tetragonal Hf2Ti2CrN5 (space group I4mm) by GGA-PBEsol => magnetic moment 0.23 Bohr magnetons per atom
monoclinic BaNiFeF7 (space group C2) by PBE+U => magnetic moment 0.00 Bohr magnetons per atom
hexagonal ScCrInC (space group P-6m2) by GGA-PBE => magnetic moment 0.34 Bohr magnetons per atom
CuZn5O6 (space group P3m1) by GGA-PBEsol => magnetic moment 0.03 Bohr magnetons per atom
orthorhombic MnFe2Pt2Co7 (space group Pmm2), under +4.5% shear between [100] and [010] by BLYP => magnetic moment 1.71 Bohr magnetons per atom
rhombohedral Mn2SnTiO6 (space group R3) by HSE06 hybrid DFT => magnetic moment 0.00 Bohr magnetons per atom
Li5V4O8 (space group F-43m) by GGA-PBE (remark: not the ground state) => magnetic moment 0.53 Bohr magnetons per atom
rhombohedral LaFeS3 (space group R3m), under 1.5 GPa pressure by GGA-PBE => magnetic moment 0.00 Bohr magnetons per atom
orthorhombic ordered Ba0.75Sr0.25VO3 (space group Pmmm) by PBE+U => magnetic moment 0.10 Bohr magnetons per atom
tetragonal Sr2B2CrO7 (space group P-421m) by PBE+U => magnetic moment 0.17 Bohr magnetons per atom
orthorhombic Fe2PtPd (space group Pmm2), FM state by GGA-PBEsol => magnetic moment 1.59 Bohr magnetons per atom
B2 NiMn (space group Pm-3m), +2% isotropic strain within the (001) plane by r2SCAN meta-GGA => magnetic moment 2.39 Bohr magnetons per atom
tetragonal Mn2ZnAl (space group P4/mmm), under +0.75% shear between [110] and [001] by GGA-PBE => magnetic moment 1.26 Bohr magnetons per atom
tetragonal Fe3Rh2Co3Ga2 (space group P4mm) by DFT-LDA => magnetic moment 1.35 Bohr magnetons per atom
rhombohedral TiFe3O6 (space group R3) by DFT-LDA => magnetic moment 0.40 Bohr magnetons per atom
rhombohedral LiFe2Co3O8 (space group R3m) by r2SCAN meta-GGA => magnetic moment 0.00 Bohr magnetons per atom
Fe2WMoO8 (space group P2), -0.8% biaxial strain in the (010) plane by GGA-PBE => magnetic moment 0.67 Bohr magnetons per atom
trigonal HgCo5O6 (space group P3m1), under 8 GPa pressure by vdW-DF-C09 => magnetic moment 0.95 Bohr magnetons per atom
orthorhombic Fe2PtNi (space group Cmmm), +3% isotropic strain within the (010) plane by DFT-LDA => magnetic moment 1.58 Bohr magnetons per atom
tetragonal Rb2CaMnF6 (space group P4/mmm) by PBE+U => magnetic moment 0.00 Bohr magnetons per atom
hexagonal BiVSe4 (space group P-6m2), +0.5% isotropic strain within the (0001) plane by AM05 => magnetic moment 0.14 Bohr magnetons per atom
orthorhombic VNb2TaS8 (space group Cmmm) by GGA-PBE => magnetic moment 0.15 Bohr magnetons per atom
orthorhombic MnZrO2Br2 (space group Pmm2) by rev-vdW-DF2 => magnetic moment 0.00 Bohr magnetons per atom
monoclinic Mg2FeAs2O8 (space group P21/c) by PBE+U => magnetic moment 0.31 Bohr magnetons per atom
MnS (space group R-3m), -3.6% biaxial strain in the (0001) plane, other dimensions held by PBE+U => magnetic moment 0.00 Bohr magnetons per atom
rhombohedral Mg3TlNiO6 (space group R-3c) by r2SCAN meta-GGA => magnetic moment 0.09 Bohr magnetons per atom
tetrataenite (NiFe) by r2SCAN meta-GGA => magnetic moment 1.71 Bohr magnetons per atom [lab value: Fe0.5Ni0.5 (alloy, Fm-3m): saturation moment per atom = 1.65 μB (magnetisation)]
tetragonal ReMnAl2Pb2 (space group P-4m2), constrained to the ReMnAl2Sn2 lattice by GGA-PBEsol => magnetic moment 0.45 Bohr magnetons per atom
rhombohedral Sc2AlRuO6 (space group R3) by rSCAN => magnetic moment 0.10 Bohr magnetons per atom
MgCuZnO3 (space group Cm), at 8 GPa by GGA-PBEsol => magnetic moment 0.17 Bohr magnetons per atom
orthorhombic Li2EuGaF7 (space group Imma) by PBE+U => magnetic moment 0.64 Bohr magnetons per atom
CeBiSe2Cl2 (space group P4mm) by TPSS => magnetic moment 0.15 Bohr magnetons per atom